With PBE, we obtain for Tm<sub>2</sub>O<sub>2</sub>S [P-3m1] (remark: 4f levels left out) a calculated smallest direct band-gap energy E<sub>g</sub>,dir of 3.20 eV.
With r2SCAN+rVV10, we obtain for Ruddlesden–Popper Sr<sub>3</sub>Co<sub>2</sub>O<sub>5</sub>Cl<sub>2</sub> a calculated smallest direct band-gap energy E<sub>g</sub>,dir of 0.15 eV.
With HSEsol, we obtain for tetragonal CsAuBr3 perovskite [I4/mmm] a calculated smallest direct band-gap energy E<sub>g</sub>,dir of 1.24 eV, a calculated energy gap including spin-orbit interaction of 1.19 eV, a ρ<sub>calc</sub> of 5.56 g/cm³ and a formation energy ΔE<sub>cp</sub> relative to the most competing phases of -34 meV atom⁻¹. Measurements on it find a band gap of 1.6 eV (optical measurement).
Calculations on CaNi(CN)2 [Cm] with r2SCAN+rVV10 yield a calculated smallest direct band-gap energy E<sub>g</sub>,dir of 1.16 eV.
Calculations on TaSbIF7 [P21] with HSE06 yield a calculated smallest direct band-gap energy E<sub>g</sub>,dir of 4.42 eV.
Calculations on BaCr2F7 [C2] with r²SCAN yield a calculated smallest direct band-gap energy E<sub>g</sub>,dir of 0.50 eV.
Calculations on AlVMo<sub>2</sub>O<sub>6</sub> [R32] with r2SCAN+U yield a calculated smallest direct band-gap energy E<sub>g</sub>,dir of 1.65 eV.
With HSE06, we obtain for wurtz-stannite AgCd<sub>2</sub>GaS<sub>4</sub> a calculated smallest direct band-gap energy E<sub>g</sub>,dir of 2.22 eV, a ρ<sub>calc</sub> of 4.65 g/cm³ and a formation energy ΔE<sub>cp</sub> relative to the most competing phases of -2 meV atom⁻¹. As measured, it has an optical gap of 2.15 eV (orthorhombic, 300 K) and a density of 4.726 g/cm³ (orthorhombic, X-ray density).
Calculations on CuAu-I GaAlAs<sub>2</sub> with HSE06 yield a calculated smallest direct band-gap energy E<sub>g</sub>,dir of 1.92 eV.
Calculations on gamma-CuBr [F-43m] with HSE06 yield a calculated smallest direct band-gap energy E<sub>g</sub>,dir of 2.20 eV. Experimentally, CuBr (F-43m) has a band gap of 2.94 eV (cubic, 300 K, direct).
With HSE06, we obtain for MgBe<sub>4</sub>CN<sub>2</sub> [R-3m] a calculated smallest direct band-gap energy E<sub>g</sub>,dir of 4.90 eV.
With HSE06, we obtain for Rb<sub>2</sub>MgO<sub>2</sub> [Ibam] a calculated smallest direct band-gap energy E<sub>g</sub>,dir of 4.53 eV.